Calculated properties

1. ordered SnS0.5Se0.5 in Pmn2_1: rev-vdW-DF2 calculated energy band gap 0.59 eV
2. InCu2VF7 in Imma: PBE+U max. atomic spin moment ms 2.670 μB
3. ScIn3O6 in R32, R32 ordering, 50% unlike pairs: PBEsol me* 0.23 m0
4. La4Mn3RuSi4 in Pmm2: MACE-MPA-0 (machine-learned potential) V/N 21.2 Å³/atom
5. lithium bismuthate (LiBiO3) in R-3: revPBE Debye temperature (elastic) 248.5 K
6. GeSi7 in I-42m: PBEsol Debye temperature (elastic) 567.4 K
7. Sr2AlTaSe6 in C2/m: MACE-MPA-0 (machine-learned potential) ΔHf -1.15 eV atom⁻¹
8. CuGaSTe in I2_12_12_1: PET-OMAD-S (machine-learned potential) modulus of rigidity (Hill average) 27.56 GPa, modulus of elasticity (Hill average) 72.36 GPa
9. CdAl2Se2Te2 in C2, (001) plane strained biaxially by +3%: PBEsol V/N 29.7 Å³/atom
10. SrSn2As2 in R-3m: MACE-MPA-0 (machine-learned potential) (remark: without LO-TO splitting) highest-frequency Γ mode without LO–TO splitting 176 1/cm
11. rutile niobium(IV) oxide: PBE ΔHf -2.55 eV atom⁻¹; vs experiment: formation enthalpy = -797 kJ/mol (rutile type)
12. SrMg2Sb2 in P-3m1: PBE V/N 30.8 Å³/atom; vs experiment: volume = 29.96 Å³/atom (diffraction)
13. BaAu2PAs in I4mm: r2SCAN (remark: doubtful: it includes the strain energy of another functional's geometry) ΔHf -0.55 eV atom⁻¹
14. Ga5AlP4As2 in Cm: HSE06@PBE calculated energy band gap 2.11 eV
15. GaAl3AsSb3 in Cm, +2% biaxial strain in the (100) plane: LDA V/N 27.9 Å³/atom
16. cadmium(II) telluride (CdTe), -0.8% [001] uniaxial strain: PW91 V/N 36.2 Å³/atom; vs experiment: unstrained CdTe (F-43m): volume = 34.01 Å³/atom (diffraction)
17. Ga2AlPAs2 in I-4m2, ε_biax = +3% in the (001) plane, all other strains zero: PBE (remark: doubtful) ε(0) 16.0
18. Sr2SnTiO6 in Fm-3m: PBEsol calculated lowest direct band-gap energy E_dir 3.215 eV
19. Cu2ZnGeTe4 in I-4: HSE06 calculated lowest direct band-gap energy E_dir 0.688 eV
20. Heusler LuCu2In, pressure: 15 GPa: PBE V/N 15.7 Å³/atom; vs experiment: LuCu2In (Fm-3m) at ambient pressure: volume = 17.24 Å³/atom (diffraction)
21. ordered Ga0.75Al0.25N in P3m1, (0001) plane strained biaxially by +3%: PBEsol softest optical mode frequency at q = 0 (negative if unstable) 109.3 1/cm
22. K2ClF in P4/mmm: LDA K0 28 GPa
23. ordered InSe0.75S0.25 in P3m1: PBE+D3(BJ) direction-averaged hole mass mh (harmonic mean) 0.141 m0
24. TaRuCoAl in P4mm: PET-OMat-S (machine-learned potential) V/N 14.1 Å³/atom
25. NaLaSn2O6 in I-42m: PBE V/N 13.3 Å³/atom
26. SnSiGe2 in Cm, -2% biaxial strain in the (100) plane: PBEsol V/N 24.1 Å³/atom
27. pyrargyrite silver orthothioantimonite: PET-OMat-S+D3(BJ) (machine-learned potential) V/N 21.3 Å³/atom; vs experiment: volume = 21.91 Å³/atom (diffraction)
28. ordered Ge0.75Si0.25O2 in C2, +3% [100] uniaxial strain: PBE V/N 15.8 Å³/atom
29. Y2HfTiO7 in C2/m, C2/m order with 0% unlike pairs: WC V/N 15.3 Å³/atom
30. dirubidium telluride (Rb2Te) in P6_3/mmc, keeping the K2Te lattice: HSE06@PBE calculated lowest direct band-gap energy E_dir 2.969 eV
31. Ru3Pb2Se2 in R-3m: AM05 V/N 18.9 Å³/atom
32. Pb3S2Se in P-3m1: PBEsol calculated energy band gap 0.17 eV